First-principles data

Task: estimate the r²SCAN result for ThMn2Ge2 [I4/mmm].
Answer: V/N 18.9 Å^3/atom

Task: estimate the r²SCAN result for LuIr4B4 [P42/n].
Answer: V/N 11.8 Å^3/atom

Q: What does r²SCAN give for GeIr4Rh6 [C2/m]?
A: The V/N is 13.9 Å^3/atom.

Q: What does r²SCAN give for Ca3F2O12Sb4 [R-3m]?
A: The V/N is 13.1 Å^3/atom.

Task: estimate the r2SCAN+rVV10 result for RbKLiP [P-3m1].
Answer: V/N 28.8 Å^3/atom

Q: What does r²SCAN give for AgCuO2 [P63/mmc]?
A: The V/N is 11.7 Å^3/atom.
When AgCuO2 (R-3m) is measured, the volume is 12.39 Å³/atom (diffraction).

Task: estimate the r²SCAN result for Ag2KS4Sb [I-42m].
Answer: V/N 25.4 Å^3/atom
When it is measured, the volume is 25.01 Å³/atom (diffraction).

Q: What does r²SCAN give for HfScSi2V2 [P-3m1]?
A: The V/N is 16.6 Å^3/atom.

Task: estimate the r²SCAN result for MgNi2Pr2 [P4/mbm].
Answer: V/N 22.1 Å^3/atom

Task: estimate the r²SCAN result for TlEr3(C2O4)2(HPO3)4·8H2O [P1].
Answer: V/N 10.1 Å^3/atom

Task: estimate the r²SCAN result for AsPdSm [P6_3mc].
Answer: V/N 20.8 Å^3/atom

Task: estimate the r²SCAN result for CoFeP4 [P2_1/c].
Answer: V/N 12.8 Å^3/atom

Task: estimate the r²SCAN result for Ni2Si2Th [I4/mmm].
Answer: V/N 15.8 Å^3/atom
When Ni2Si2Th (I4/mmm) is measured, the volume is 15.87 Å³/atom (diffraction).

Q: What does vdW-DF-cx give for Br6ClHf2 [C2/m]?
A: The V/N is 30.3 Å^3/atom.

Task: estimate the r²SCAN result for La2O4Zn [Cmce].
Answer: V/N 14.0 Å^3/atom

Q: What does PBEsol give for CaIrInH6 [F-43m]?
A: The V/N is 11.3 Å^3/atom.

Q: What does PBE give for Cu3Au-type Pt3Sc?
A: The V/N is 16.1 Å^3/atom.
In experiments on it, the volume is 15.45 Å³/atom (diffraction).

Task: estimate the PBEsol result for Ni6Sn2GeSi [Pmm2].
Answer: V/N 13.5 Å^3/atom

Task: estimate the PBE result for AlB2-type B2Zr [P6/mmm].
Answer: V/N 10.3 Å^3/atom
Experimentally, it has a volume of 10.18 Å³/atom (diffraction).

Q: What does r2SCAN+rVV10 give for Ga2Al3Ge3Te4 [P-3m1]?
A: The V/N is 28.0 Å^3/atom.

Q: What does r²SCAN give for Bi2O8TcY [C2/m]?
A: The V/N is 14.7 Å^3/atom.

Q: What does r²SCAN give for AgPd2Ra2Tl [Cm]?
A: The V/N is 29.5 Å^3/atom.

Task: estimate the r²SCAN result for Li5AgO3 [C2/m].
Answer: V/N 9.7 Å^3/atom

Q: What does r²SCAN give for CoGe3La [I4mm]?
A: The V/N is 18.6 Å^3/atom.
Experimentally, it has a volume of 18.67 Å³/atom (diffraction).